First-principles data

HISS run on CuAgZnGeS4 (I-4), [110], [001] shear strain component = +3.38% finished: calculated band gap = 2.25 eV
HSE12s+SOC run on Ni4AuSn3 (P4/mmm) finished: calculated band gap = 0.00 eV
hybrid DFT (HSE06) run on CaScCu2Si2 (P-3m1) finished: calculated band gap = 0.00 eV
hybrid DFT (HSE06) run on NbTiAl (Imma), at the lattice parameters of NbVAl finished: calculated band gap = 0.00 eV
DFT (LDA) run on LaPdIn2 (Fm-3m) finished: calculated band gap = 0.00 eV
hybrid DFT (HSE06) run on GaAl2P2As (I-4m2) finished: calculated band gap = 2.21 eV
hybrid DFT (HSE06) run on stannite Cu2CdSnS4 (I-42m) finished: calculated band gap = 1.19 eV [expt.: band gap 1.38 eV]
HSE12s run on LiMoOsAl (F-43m) finished: calculated band gap = 0.00 eV
evGW0@PBEsol run on ZnTe (P-3m1) finished: calculated band gap = 1.84 eV [expt.: ZnTe (cubic, F-43m): band gap 2.25 eV (300 K)]
hybrid DFT (HSE06) run on AuGaSe2 (I-42d) finished: calculated band gap = 0.25 eV
DFT (r2SCAN) run on C54 TiSi2, under biaxial strain of -2.4% in the (001) plane finished: calculated band gap = 0.00 eV [expt.: unstrained TiSi2 (Fddd): band gap 0 eV (a metal, no gap)]
hybrid DFT (HSE06) run on Ca2MgPAs (Cmc21), +1.6% biaxial strain in the (010) plane finished: calculated band gap = 1.96 eV
hybrid DFT (HSE06) run on MgNa2SnSSe3 (Cm) finished: calculated band gap = 2.03 eV
DD-r2SCANH run on LuOBr (P4/nmm) finished: calculated band gap = 6.58 eV
evGW@r2SCAN run on wurtzite GaAs (P63mc) finished: calculated band gap = 1.48 eV [expt.: GaAs (phase not stated): band gap 1.42 eV (approximate, undoped)]
r2SCAN0 run on MgTe (F-43m) finished: calculated band gap = 4.30 eV [expt.: band gap 3.6 eV]